Simulation summary

Within r2SCAN meta-GGA, the strontium lanthanum rhodium oxide Sr₂LaRhO₆ (P2₁/c) is found to have an enthalpy of formation of -2.45 eV atom⁻¹. the zirconium indium antimonide Zr₅InSb₃ (P6₃/mcm) was studied in r2SCAN meta-GGA, where its intraband plasma frequency equals 2.24 eV, its rms band velocity at the Fermi level equals 3.36 ×10⁵ m/s, its λ × ρ_0 equals 34.8 ×10⁻¹⁶ Ω m², its plasma frequency along the direction where it is lowest equals 2.23 eV, its maximum plasma frequency equals 2.27 eV and its electrical resistivity times electron mean free path (ρ·λ) for transport along the best axis equals 33.9 ×10⁻¹⁶ Ω m². C8H7CuIN3 (P-1) was studied in r²SCAN+rVV10, where its distance to the convex hull equals 193 meV per atom, its cohesive energy E_c equals 4.94 eV atom⁻¹, its density ρ equals 2.51 g cm⁻³ and its formation energy E_f calculated with spin–orbit coupling (SOC) equals -0.035 eV atom⁻¹. the calcium copper magnesium fluoride CaCuMgF₆ (C2/c) was studied in r²SCAN+U, where its J_s equals 0.10 T. CeBrCl₃ (C2/m) was studied in r²SCAN+rVV10, where its electron effective mass equals 46.00 m0. Within r²SCAN+rVV10, C₁₀H₈AgN₃O₂ (P2/c) is found to have a splitting of the top two valence bands of 0.00 eV. the titanium platinum nitride Ti₃PtN (Pm-3m) was studied in r2SCAN meta-GGA, where its real permittivity ε′ at 633 nm equals 4.5 and its imaginary part of the dielectric function at 633 nm equals 27. Nb₃W₄Mo₄ intermetallic (C2/m) was studied in r2SCAN meta-GGA, where its maximum ρλ over the transport axes equals 9.96 ×10⁻¹⁶ Ω m². Within r²SCAN+U, CaBiCrO5 (Pbca) is found to have an enthalpy of formation of -2.17 eV atom⁻¹. Within r2SCAN meta-GGA, Y₅Sc₄Pt₄ intermetallic (I4/m) is found to have a V/N of 23.3 Å³ per atom. Within r2SCAN meta-GGA, the bismuth chromium sulfide BiCrS₂ (P2/c) is found to have a S 3p orbital occupancy per atom of 4.7 and an E_F-referenced center of mass of the occupied S 3p partial DOS of -3.64 eV. BaSrAg2S2F2 (P4mm) was studied in HSE06 hybrid DFT, where its calculated smallest direct gap equals 2.39 eV and its calculated electronic band gap E_g with SOC included equals 2.38 eV. Within r2SCAN meta-GGA, Sr2ZnGa2 (C2/m) is found to have an enthalpy of formation of -0.42 eV atom⁻¹. the europium uranium nitride EuU₄N₅ (R-3m) was studied in r2SCAN meta-GGA, where its enthalpy of formation equals -1.50 eV atom⁻¹. Within r2SCAN meta-GGA, the lanthanum palladium platinum silicide La₂PdPt₄Si₃ (P-4m2) is found to have a La 5d contribution to N(E_F) in states per eV per La atom of 0.64, a La 4f contribution to N(E_F) in states per eV per La atom of 0.084, a Pd 4d contribution to N(E_F) in states per eV per Pd atom of 0.44, a Pt 5d contribution to N(E_F) in states per eV per Pt atom of 0.35 and a Si 3p contribution to N(E_F) in states per eV per Si atom of 0.54. Within r2SCAN meta-GGA, Sc₄NiAl₁₂ intermetallic (Im-3m) is found to have a Ni–Al nearest-neighbor distance of 2.33 Å, a d_NN(Al–Al) of 2.76 Å and a Sc–Al nearest-neighbor distance of 2.93 Å. Within r2SCAN meta-GGA, the cesium protactinium vanadium oxide CsPaV₂O₈ (P-3m1) is found to have a V 3d orbital occupancy per atom of 2.9, a DOS-weighted average of E − E_VBM over occupied V 3d states of -2.60 eV, an O 2p orbital occupancy per atom of 4.7 and a DOS-weighted average of E − E_VBM over occupied O 2p states of -1.67 eV. Within r²SCAN+rVV10, the strontium yttrium silver telluride SrYAgTe₃ (Cmcm) is found to have a m_h* along c of 0.46 m0, a hole mass along the a-axis of 0.48 m0 and a m_h* along b of 1.1 m0. Within r2SCAN meta-GGA, In₆GaSn₅ intermetallic (Immm) is found to have a V_zz at the Ga nucleus of -2.29 ×10²¹ V/m², an EFG asymmetry (Ga) of 0.84, a Ga quadrupolar coupling constant C_Q (absolute value) of 9.48 MHz and a highest nuclear quadrupole resonance frequency of gallium of 5.27 MHz. HfMnRhPt (I-4m2) was studied in r2SCAN meta-GGA, where its magnetic moment equals 1.19 μB/atom. Within r2SCAN meta-GGA, Nb₉Mo₇ intermetallic (Pm-3m) is found to have an unscreened Drude plasma energy of 7.94 eV, a lowest volume plasmon energy E_p of 10.98 eV, a Q_LSP (−ε′/ε″) at 633 nm of 0.15, a solar-weighted absorptance of an optically thick sample of 31 %, a luminous transmittance of a 10 nm thick film of 19 % and an average interband ε₂ between 800 and 2500 nm of 31. Within r2SCAN meta-GGA, the potassium technetium fluoride KTcF₆ (P312) is found to have an enthalpy of formation of -2.58 eV atom⁻¹. Within r2SCAN meta-GGA, Na3In3RhO8 (R-3m) is found to have a distance to the convex hull of 29 meV per atom, a cohesive energy E_c of 4.24 eV atom⁻¹ and a density ρ of 5.55 g cm⁻³. Within r2SCAN meta-GGA, ScCu3Zn2 (P63/mmc) is found to have an average Bader volume per Sc atom of 11.1 Å3, an average Bader volume per Cu atom of 15.1 Å3 and an average Bader volume per Zn atom of 14.4 Å3. Within r2SCAN meta-GGA, La₅CoAl₂ intermetallic (Pbam) is found to have a reflectance trough wavelength of 610 nm and a reflectivity at the dip wavelength of 56 %. C₃H₈NaO₆P (P2₁/c) was studied in r²SCAN+rVV10, where its ∂E_g/∂p equals -33.5 meV/GPa, its calculated slope of E_g versus the natural logarithm of volume equals 0.75 eV, its calculated hydrostatic deformation potential of the lowest direct gap (dE/d ln V) equals 0.75 eV and its modulus of hydrostatic compression equals 22.3 GPa. Ba2SmInTe5 (Cmc21) was studied in r²SCAN+rVV10, where its splitting of the top two valence bands equals 0.00 eV. Rb2KReO4 (I-4) was studied in r2SCAN meta-GGA, where its r2SCAN band gap before spin-orbit correction equals 2.30 eV. the mercury tin sulfide Hg₂SnS (P2₁/m) was studied in r²SCAN+rVV10, where its average Bader volume per Hg atom equals 26.4 Å3, its average Bader volume per Sn atom equals 22.7 Å3 and its average Bader volume per S atom equals 26.5 Å3. Within r2SCAN meta-GGA, Sc₅Ag₂ intermetallic (Ibam) is found to have an intraband plasma frequency of 1.32 eV, an rms band velocity at the Fermi level of 1.44 ×10⁵ m/s, a λ × ρ_0 of 45.6 ×10⁻¹⁶ Ω m², a plasma frequency along the direction where it is lowest of 1.27 eV, a maximum plasma frequency of 1.38 eV and an electrical resistivity times electron mean free path (ρ·λ) for transport along the best axis of 41.3 ×10⁻¹⁶ Ω m². the rubidium thorium plutonium sulfide Rb₃ThPu₂S₆ (C2/m) was studied in r²SCAN+rVV10, where its Th atomic magnetic moment μ(Th) equals 0.07 μ_B and its Pu atomic magnetic moment μ(Pu) equals 5.01 μ_B. C₄H₁₂Cl₂CuN₂₀ (P4nc) was studied in r²SCAN+rVV10, where its V/N equals 9.8 Å³ per atom. Experiment gives C4H12Cl2CuN20 (P4nc) a volume of 10.27 Å³/atom (294 K, diffraction).